Calculated properties

Compound & Space group & System & Functional & Remark & Result & measured \\
\hline
LiMgAsS4 & I-4 & - & r²SCAN & - & magnetization M 0.00 Bohr magnetons per atom & - \\
2H-MoS2 & P63/mmc & - & r2SCAN+D4 & - & K_0 55 GPa & bulk modulus = 53.4 GPa \\
cubic SrNbO3 & - & - & r²SCAN & - & K_0 190 GPa & - \\
V3Ru5CuGe & R3m & element: Ge & PBEsol, harmonic & - & softest optical mode frequency at q = 0 in GGA-PBEsol (negative if unstable) 111 1/cm; PBEsol maximum zone-center phonon frequency without the nonanalytic term 274 1/cm; min ω_ph(q) over cell-doubling q (PBEsol, < 0 if imaginary) 56 1/cm; PBEsol frequency of the most unstable phonon mode (negative, or 0 if no mode is unstable) 0 1/cm; PBEsol highest phonon frequency ω_max 318 1/cm; mean vibrational frequency calculated with the PBEsol functional 195 1/cm & - \\
Sr2TiWO6 & Fm-3m & - & r2SCAN, for the best-conducting or the mean polarisation & - & energy of the first plasmon for the polarisation of highest conductivity or averaged over polarisations 2.18 eV & - \\
ScGaTi2Sn2Nb2O16 & P2 & - & r²SCAN & - & cell volume per atom 11.1 Å³ per atom & - \\
Ti2Cu2Be15 & R-3m & - & isotropic Eliashberg theory in r2SCAN & - & r2SCAN-based critical temperature within the isotropic Migdal–Eliashberg formalism 0.0 K & - \\
PbBiTe4 & R-3m & - & r2SCANh & - & heat of formation -0.24 eV per atom & - \\
Al2Ti3Si2O13 & P31m & (2-1-11) slab & r²SCAN & may be polar & surface energy 1.40 J m⁻² & - \\
rock salt InN & Fm-3m & - & r²SCAN & - & heat of formation 0.07 eV per atom & InN (P63mc): formation enthalpy = -4.8 kcal/mol (298 K) \\
LiYF4 & P4/nbm & temperature: 300 & Boltzmann equation in PET-MAD, on a structure that the potential relaxed and DFT didn't & - & ratio of coherences' conductivity κ_C to total lattice thermal conductivity at 300 K (Boltzmann equation, machine-learned force field) 7.00 %; 4ph share of the total scattering rate of heat-carrying phonons at 300 K (phonon BTE with an ML potential) 6.0 %; phonon mean free path at 50% cumulative lattice thermal conductivity at 300 K (BTE, machine-learning potential) 17.7 nm; 300 K lattice thermal conductivity (LTC) along a from the Peierls–Boltzmann equation using a machine-learned potential 8.86 W/m·K; BTE-calculated LTC along the b axis at 300 K using a machine-learning force field (MLFF) 8.86 W/m·K; phonon thermal conductivity along the c axis at 300 K from the BTE with an ML potential 4.48 W/m·K & LiYF4 (I41/a): thermal conductivity = 7.2 W/(m K) (along c, 300 K); LiYF4 (I41/a): thermal conductivity = 7.2 W/(m K) (single crystal, in the basal plane) \\
HfTi2TaN4 & P-3m1 & - & anisotropic Eliashberg theory in r2SCAN & - & T_c (anisotropic Eliashberg, r2SCAN) 3.9 K & - \\